DFT results

[optB88-vdW] 24H-CdI2, nanosheet, 4L: E_vac − E_CBM = 4.00 eV
[HSE06@PBE] MgGeN2 (#156), (11-20) face, 9.7-Å-thick slab: calculated bandgap = 1.86 eV [experiment: MgGeN2 (Pna21): band gap = 4.28 eV (film, optical transmittance)]
[DFT (PBE)] LaCoSi, thin (100)-oriented layer, thickness: approx. 8 Å, indexing: ordered cell, substitution: Sn for outermost Si: vacuum work function = 3.18 eV
[DFT (PBEsol)] PbSnO3 (#161), neutral Sn-on-Pb antisite defect, 30-atom host supercell: calculated maximum bandgap in the neighbourhood of the Fermi energy = 1.015 eV, calculated HOMO-LUMO gap = 1.015 eV [experiment: undoped PbSnO3 (Fd-3m): band gap = 2.8 eV (powder, UV-vis diffuse reflectance)]
[DFT (PBE)] AlGa2N3 (#164): unit-cell parameter a = 2.974 Å, lattice constant c = 7.292 Å, density ρ = 6.197 g cm⁻³, avg. NN distance r_NN = 2.091 Å, minimum distance between any two atoms = 2.064 Å
[RPBE] PtCuAl4 (#97), Pt-site Ru, 1/4 substitution (remark: doubtful: it includes the strain energy of another functional's geometry): substitution energy E_sub = 0.83 eV
[DFT (PBE)] CdHfO3 (#161), neutral missing Cd atom, 70-atom host supercell (remark: doubtful: the moment doesn't fit the electron count, so bands are partly filled on this k-mesh): total spin moment per cell = 0.684 Bohr magnetons, largest local magnetic moment (spin contribution) = 0.041 Bohr magnetons
[DFT (PBEsol)] PtPd2NiSi2 (P-4m2): unit-cell parameter a = 3.968 Å, lattice constant c = 5.505 Å